| formula | symmetry | system | experiment | functional | remark | result |
|---|---|---|---|---|---|---|
| H3CuZnO3Cl | P21/m | neutral vacant O site (VO) (site 1 of 2), 36-atom supercell | - | r²SCAN+D3(BJ) | - | theoretical largest spacing between adjacent energy levels near the Fermi level 1.656 eV; theoretical highest occupied to lowest unoccupied eigenvalue gap 1.175 eV |
| YI3 | - | neutral Y vacancy in a sheet, 32-atom cell | - | HSE06 | - | theoretical largest spacing between adjacent energy levels near the Fermi level 1.492 eV; largest local spin magnetic moment μ_spin 0.268 Bohr magnetons |
| In4Se3S | R3m | neutral vacant In site (VIn) (site 4 of 4), 32-atom supercell | - | DSH | doubtful: the moment doesn't fit the electron count, so bands are partly filled on this k-mesh | theoretical largest spacing between adjacent energy levels near the Fermi level 1.124 eV; theoretical highest occupied to lowest unoccupied eigenvalue gap 0.000 eV; net spin magnetization integrated over the cell 0.750 Bohr magnetons; largest local spin magnetic moment μ_spin 0.215 Bohr magnetons |
| Zn7S4Se3 | R3m | substitutional As on the Se site (AsSe) (site 1 of 3), substituted fraction x = 1/9 | - | r²SCAN+rVV10 | - | theoretical largest spacing between adjacent energy levels near the Fermi level 1.659 eV; theoretical highest occupied to lowest unoccupied eigenvalue gap 0.000 eV |
| kesterite-type CZGS | - | - | band gap 2.07 eV (300 K, optical transmission) | optB86b-vdW | - | theoretical largest spacing between adjacent energy levels near the Fermi level 0.710 eV; theoretical highest occupied to lowest unoccupied eigenvalue gap 0.710 eV |
| YC3O6H3 | R3m | - | - | evGW0@r²SCAN | - | theoretical largest spacing between adjacent energy levels near the Fermi level 7.627 eV; theoretical highest occupied to lowest unoccupied eigenvalue gap 7.627 eV |
| MgAl10O16 | R3m | neutral Mg-on-Al antisite (site 3 of 6), 27-atom cell | - | RS-DDH | - | theoretical largest spacing between adjacent energy levels near the Fermi level 6.769 eV; theoretical highest occupied to lowest unoccupied eigenvalue gap 0.000 eV; net spin magnetization integrated over the cell 1 Bohr magnetons; largest local spin magnetic moment μ_spin 0.138 Bohr magnetons |
| CsNa2CuO2 | I4/mmm | neutral vacant Cu site (VCu), 30-atom supercell | - | DD-RSH-CAM | - | theoretical largest spacing between adjacent energy levels near the Fermi level 2.423 eV; theoretical highest occupied to lowest unoccupied eigenvalue gap 0.777 eV; net spin magnetization integrated over the cell 1 Bohr magnetons; largest local spin magnetic moment μ_spin 0.561 Bohr magnetons |
| LiVF6 | C2/m | neutral F vacancy (site 1 of 2), 32-atom cell | - | r²SCAN+D3(BJ)-ATM | - | theoretical largest spacing between adjacent energy levels near the Fermi level 2.997 eV; theoretical highest occupied to lowest unoccupied eigenvalue gap 0.000 eV |
| Sr2InSbO6 | P21/c | substitutional Cl on the O site (ClO) (site 3 of 3), substituted fraction x = 1/24 | Sr2InSbO6 (P21/c): optical gap 4.0 eV (roughly, leaving aside a weak absorption at lower energies, at room temperature, by diffuse reflectance, on a powder) | r2SCAN | - | theoretical largest spacing between adjacent energy levels near the Fermi level 2.164 eV; theoretical highest occupied to lowest unoccupied eigenvalue gap 0.000 eV |
| palmierite-type Ba3Nb2O8 | - | - | - | HSE06 | - | theoretical largest spacing between adjacent energy levels near the Fermi level 6.159 eV; theoretical highest occupied to lowest unoccupied eigenvalue gap 6.159 eV |
| In3Ga5P8 | Cm | - | - | HSE06 | - | theoretical largest spacing between adjacent energy levels near the Fermi level 1.688 eV; theoretical highest occupied to lowest unoccupied eigenvalue gap 1.688 eV |
| SrZrAs2O8 | C2/m | substitutional Sb on the As site (SbAs), substituted fraction x = 1/6 | - | SCAN0 | - | theoretical largest spacing between adjacent energy levels near the Fermi level 6.347 eV; theoretical highest occupied to lowest unoccupied eigenvalue gap 6.347 eV |
| GeSb2Te4 | R3m | Ag substituting for Sb (site 2 of 2), 1 in 8 | - | HSE06 | - | theoretical largest spacing between adjacent energy levels near the Fermi level 0.519 eV; theoretical highest occupied to lowest unoccupied eigenvalue gap 0.000 eV |
| CsNa2As | Pmmn | - | - | MS0 | - | theoretical largest spacing between adjacent energy levels near the Fermi level 0.713 eV; theoretical highest occupied to lowest unoccupied eigenvalue gap 0.713 eV |
| Cs2LiPO4 | Cmc21 | neutral H at an interstitial site (H_i), 32-atom supercell | - | DD-r²SCANH | doubtful: a hybrid seldom loses a moment, so this one has probably kept a false state from its start | theoretical largest spacing between adjacent energy levels near the Fermi level 6.805 eV; theoretical highest occupied to lowest unoccupied eigenvalue gap 0.000 eV; net spin magnetization integrated over the cell 0.000 Bohr magnetons; largest local spin magnetic moment μ_spin 0.000 Bohr magnetons |
| Pb3Cd2S5 | C2/m | - | - | SCAN | - | theoretical largest spacing between adjacent energy levels near the Fermi level 1.166 eV; theoretical highest occupied to lowest unoccupied eigenvalue gap 1.166 eV |
| zinc silicate | R-3 | substitutional Mg on the Zn site (MgZn) (site 2 of 2), substituted fraction x = 1/12 | undoped Zn2SiO4 (willemite, R-3): band gap 5.4 eV | r²SCAN+rVV10 | - | theoretical largest spacing between adjacent energy levels near the Fermi level 3.547 eV; theoretical highest occupied to lowest unoccupied eigenvalue gap 3.547 eV |
| GaAlPAs | P3m1 | neutral antisite As on the Al sublattice (AsAl), 36-atom supercell | - | GW (G₀W₀@r²SCAN) | - | theoretical largest spacing between adjacent energy levels near the Fermi level 0.944 eV; theoretical highest occupied to lowest unoccupied eigenvalue gap 0.944 eV |
| Hf2GeSiO8 | Cmmm | neutral O interstitial (O_i), 24-atom supercell | - | LC-ωPBE | - | theoretical largest spacing between adjacent energy levels near the Fermi level 9.656 eV; theoretical highest occupied to lowest unoccupied eigenvalue gap 9.656 eV |
| Ba2SrS3 | P-3m1 | substitutional La on the Ba site (LaBa), substituted fraction x = 1/18 | - | HSE06 | - | theoretical largest spacing between adjacent energy levels near the Fermi level 3.067 eV; theoretical highest occupied to lowest unoccupied eigenvalue gap 0.000 eV |
| BeZnI4 | C2 | substitutional Te on the I site (TeI), substituted fraction x = 1/24 | - | HSE06+D3 | - | theoretical largest spacing between adjacent energy levels near the Fermi level 2.055 eV; theoretical highest occupied to lowest unoccupied eigenvalue gap 1.833 eV; net spin magnetization integrated over the cell 1 Bohr magnetons; largest local spin magnetic moment μ_spin 0.590 Bohr magnetons |
| BaAs2O6 | C2/c | Bi substituting for As (6-fold site), 1 in 8 | - | HSEsol | - | theoretical largest spacing between adjacent energy levels near the Fermi level 3.857 eV; theoretical highest occupied to lowest unoccupied eigenvalue gap 3.857 eV |
| wolframite-type indium niobate | - | - | - | RS-DDH | - | theoretical largest spacing between adjacent energy levels near the Fermi level 5.276 eV; theoretical highest occupied to lowest unoccupied eigenvalue gap 5.276 eV |
| GaAl4As3Sb2 | I-4m2 | - | - | sX-LDA | - | theoretical largest spacing between adjacent energy levels near the Fermi level 1.199 eV; theoretical highest occupied to lowest unoccupied eigenvalue gap 1.199 eV |
| Li2YO6I | R-3 | - | - | DD-PBE0 | - | theoretical largest spacing between adjacent energy levels near the Fermi level 6.180 eV; theoretical highest occupied to lowest unoccupied eigenvalue gap 6.180 eV |
| disodium disulfate | P-1 | neutral vacant O site (VO) (site 7 of 7), 44-atom supercell | - | TASK | - | theoretical largest spacing between adjacent energy levels near the Fermi level 5.684 eV; theoretical highest occupied to lowest unoccupied eigenvalue gap 5.684 eV |
| InYAl2N4 | P3m1 | Ti substituting for Al (site 1 of 2), under +3% of biaxial strain in the (0001) plane (on the ordered crystal's own axes), 1 in 8 | - | HSE06 | - | theoretical largest spacing between adjacent energy levels near the Fermi level 2.181 eV; theoretical highest occupied to lowest unoccupied eigenvalue gap 0.000 eV |
| Fe2TiO5 | C2/c | V substituting for Ti, 1 in 4 | undoped Fe2TiO5 (alloy, Cmcm): band gap 1.81 eV (diffuse reflectance) | PBE0-1/3 | - | theoretical largest spacing between adjacent energy levels near the Fermi level 4.670 eV; theoretical highest occupied to lowest unoccupied eigenvalue gap 4.670 eV; net spin magnetization integrated over the cell 1 Bohr magnetons; largest local spin magnetic moment μ_spin 4.129 Bohr magnetons |
| Hf3Si3N8 | C2 | neutral vacant Hf site (VHf) (site 1 of 2), 28-atom supercell | - | HSE06@PBE | - | theoretical largest spacing between adjacent energy levels near the Fermi level 1.493 eV; theoretical highest occupied to lowest unoccupied eigenvalue gap 1.493 eV |
| LiBaBi | P4/nmm | neutral Bi vacancy, 24-atom cell | - | r²SCANh | - | theoretical largest spacing between adjacent energy levels near the Fermi level 0.275 eV; theoretical highest occupied to lowest unoccupied eigenvalue gap 0.000 eV |
| Ba2InGaO5 | Ima2 | substitutional Al on the Ga site (AlGa), substituted fraction x = 1/4 | - | LDA | - | theoretical largest spacing between adjacent energy levels near the Fermi level 1.623 eV; theoretical highest occupied to lowest unoccupied eigenvalue gap 1.623 eV |